Computed values

r²SCAN run on Sc₂FeAl₄Ga₂ (space group I4/mmm), lattice fixed to that of Sc₂FeAl₄Si₂ finished: B0 = 111 GPa
r²SCAN run on NbAlN (space group P4/nmm) (remark: doubtful: the cell is unstable against strain in DFT) finished: B0 = 192 GPa
EAM (force field) run on Co₂NiPd (space group P4/nmm) finished: B0 = 177 GPa
EAM (force field) run on Ag₃Al₅ (space group Cm) finished: B0 = 99 GPa
PET-OMat-S (machine-learned potential) run on ScCuHf₂N₄ (space group Cmcm) finished: B0 = 186 GPa
PET-OMat-S (machine-learned potential) run on LaPd₄Al (space group Cmmm) finished: B0 = 118 GPa
GGA-PBEsol run on CsKSn₂As₂ (space group P3m1) finished: B0 = 27 GPa
GGA-PBEsol run on Nb2AuAl3 (space group R-3m) finished: B0 = 165 GPa
GGA-PBEsol run on CdBe₂S₂Se (space group R3m) finished: B0 = 72 GPa
r²SCAN run on InAl2Sb3 (space group Imm2) finished: B0 = 52 GPa
HSE run on Nb₂Mn (space group I4/mmm) finished: B0 = 213 GPa
PET-OMat-S (machine-learned potential) run on Sc₄TiMnCo₆ (space group P-3m1) finished: B0 = 126 GPa
HSEsol run on Ni3Pd3Ga2 (space group Pmmm) (remark: doubtful) finished: B0 = 174 GPa
SevenNet-0 (machine-learned potential) run on RbNaRhF6 (space group P312) finished: B0 = 20 GPa
PET-OMAD-S (machine-learned potential) run on Sc₆PtTe₂ (space group P-62m) finished: B0 = 78 GPa
SevenNet-0 (machine-learned potential) run on TiLiAu (space group I4mm) (remark: not the ground state) finished: B0 = 78 GPa
GGA-PBEsol run on LuCr₂AlO₆ (space group R3) finished: B0 = 211 GPa
r²SCAN run on MnGeF₆ (space group P-1) finished: B0 = 24 GPa
GGA-PBEsol run on InCrGaF₆ (space group C2) finished: B0 = 31 GPa
SevenNet-l3i5+D3(BJ) (machine-learned potential) run on AlAsO4 (space group C2221) finished: B0 = 16 GPa; vs experiment: AlAsO4 (low-quartz type, P3121): bulk modulus = 36 GPa (single crystal, single-crystal X-ray diffraction in diamond-anvil cell)
GGA-PBEsol run on Ca₂TiSe₄ (space group Cmmm) finished: B0 = 41 GPa
GGA-PBEsol run on VNbFe₄ (space group F-43m) (remark: doubtful) finished: B0 = 210 GPa
r²SCAN run on Zr8NiRuGa2 (space group P422) finished: B0 = 115 GPa
MACE-MPA-0 (machine-learned potential) run on La2MnAlO6 (space group P4/mmm) finished: B0 = 176 GPa